{"compound": "trigonal Nd3P2Te (10-12) surface", "space_group": "P-3m1, No. 164", "method": "r2SCAN", "surface energy [J/m2]": 0.67}
{"compound": "Sr2ZnS3", "space_group": "Pnma", "method": "r²SCAN+rVV10", "depth of the self-trapped hole's level [eV]": 0.48, "hole self-trapping energy [eV]": 0.03}
{"compound": "monoclinic Os2Bi5O12", "space_group": "C2/m, No. 12", "method": "r2SCAN", "density [g/cm³]": 9.63, "energy above competing phases [meV/atom]": 50, "cohesive energy [eV/atom]": 4.45}
{"compound": "monoclinic GaPt6Tb2", "space_group": "C2/m, No. 12", "method": "r2SCAN", "formation energy [eV/atom]": -1.09}
{"compound": "monoclinic Bi6O8S", "space_group": "C2/m, No. 12", "method": "r2SCAN", "formation energy [eV/atom]": -1.12}
{"compound": "orthorhombic SnAg2Te2S", "space_group": "Cmc2_1, No. 36", "method": "HSE06", "calculated band gap [eV]": 0.57}
{"compound": "orthorhombic ZnCd2Se3 (010) surface", "space_group": "Imm2, No. 44", "method": "HSE06, as a correction to r²SCAN+rVV10", "ionisation energy by HSE06 [eV]": 6.17, "electron affinity by HSE06 at the most stable face [eV]": 4.39}
{"compound": "L12 Pd3Sn", "space_group": "Pm-3m", "system": "interstitial H", "method": "r2SCAN", "binding energy of one added H atom [eV]": 0.17, "volume that one added H atom takes up [Å³]": 2.5, "change of the cell's net moment with one H atom added [μB]": 0.00}
{"compound": "orthorhombic Zr2HfN (061) surface", "space_group": "Cmc2_1, No. 36", "method": "r2SCAN", "surface energy [J/m2]": 1.94}
{"compound": "tetragonal CaKAs", "space_group": "P4/nmm, No. 129", "method": "r²SCAN+rVV10", "net magnetic moment [μB/atom]": 0.00}
{"compound": "monoclinic Cd2Mg2TeSe3", "space_group": "C2, No. 5", "system": "point defect Na_i", "method": "r²SCAN+rVV10", "remark": "may include the filling of a band", "binding energy of one added Na atom [eV]": -0.43, "voltage for one added Na atom [V]": -0.43}
{"compound": "Y8Rh5C12", "space_group": "C2/m", "method": "r2SCAN", "formation energy [eV/atom]": -0.51}
{"compound": "β-tellurium(VI) oxide", "system": "no spin", "method": "r²SCAN+U", "density [g/cm³]": 6.32, "measured": "TeO3 (R-3c): density 5.07 g/cm³"}
{"compound": "rhombohedral Ir3NiNp2", "space_group": "R-3m, No. 166", "method": "r2SCAN", "bulk modulus [GPa]": 188}
{"compound": "La3Co2Ga3", "space_group": "C2/m", "method": "r2SCAN", "net magnetic moment [μB/atom]": 0.00}
{"compound": "monoclinic In2Ag2Te3Se", "space_group": "C2, No. 5", "system": "point defect S_i", "method": "the study of a defect (r²SCAN+rVV10, against HSE06's band edges)", "defect's formation energy in mid-gap, under the growth that favours it [eV]": 1.47, "interstitial's formation energy in mid-gap, from its element [eV]": 0.94}
{"compound": "MgMo2O7", "space_group": "P21/c", "system": "interstitial C", "method": "r²SCAN, against HSE06's band edges", "defect's acceptor level, above the valence-band top [eV]": 4.46, "defect's deepest level, from the nearer band edge [eV]": 2.20}
{"compound": "orthorhombic Y4C5", "space_group": "Pbam, No. 55", "method": "r2SCAN", "net magnetic moment [μB/atom]": 0.00}
{"compound": "D022 Pd3Ta", "method": "LDA", "mean energy of a set of vacancies [eV]": 1.91}
{"compound": "rhombohedral In4CdSb4Se", "space_group": "R3m, No. 160", "method": "HSE06", "calculated least direct gap [eV]": 0.32}
{"compound": "tetragonal V2Ba3O7", "space_group": "I4/mmm, No. 139", "method": "r²SCAN+U", "net magnetic moment [μB/atom]": 0.00}
{"compound": "orthorhombic GaMg2AgS4 (210) surface", "space_group": "Pmn2_1, No. 31", "method": "r2SCAN", "remark": "on (210), next to Mg and S", "barrier to splitting gaseous H2 in r2SCAN [eV]": 0.715, "barrier to splitting adsorbed H2 in r2SCAN [eV]": 0.89, "transition-state energy for splitting H2 in r2SCAN [eV]": 0.71, "energy of H2's fragments side by side in r2SCAN [eV]": 0.60}
{"compound": "hexagonal BiCuSr (0001) surface", "space_group": "P6_3/mmc, No. 194", "method": "r²SCAN+rVV10", "surface energy [J/m2]": 0.98}
{"compound": "Na2HfSi2O7", "space_group": "P-1", "method": "r²SCAN+rVV10", "volume [Å³/atom]": 12.1, "measured": "volume 12.39 Å³/atom (293 K, diffraction)"}
{"compound": "TaNbO4", "space_group": "C2/m", "system": "interstitial Na", "method": "the study of a defect (r²SCAN, against HSE06's band edges)", "defect's formation energy in mid-gap, under the growth that favours it [eV]": 1.34, "interstitial's formation energy in mid-gap, from its element [eV]": -0.59}
{"compound": "tetragonal Ni4ScGe2", "space_group": "P4_2/mnm, No. 136", "method": "r2SCAN", "bulk modulus [GPa]": 166}
{"compound": "rhombohedral InCdSbTe", "space_group": "R3m, No. 160", "method": "G0W0@r²SCAN", "calculated band gap by G0W0 [eV]": 0.80}
{"compound": "orthorhombic Al9Pd2La3", "space_group": "Imm2, No. 44", "system": "neutral point defect V_Pd", "method": "r2SCAN", "change of the net moment by a vacancy [μB]": 0.00}
{"compound": "BaMn2P2", "space_group": "I4/mmm", "system": "(001) surface", "method": "r2SCAN", "ionization energy [eV]": 1.17}
{"compound": "orthorhombic Ir3Zr2Hf (112) surface", "space_group": "Immm, No. 71", "method": "r2SCAN", "work function [eV]": 4.18}
{"compound": "rhombohedral Au3K3Sb2", "space_group": "R-3m, No. 166", "method": "r2SCAN", "net magnetic moment [μB/atom]": 0.00}
{"compound": "monoclinic InSc2S4", "space_group": "C2/m, No. 12", "method": "r²SCANh", "net magnetic moment [μB/atom]": 0.00}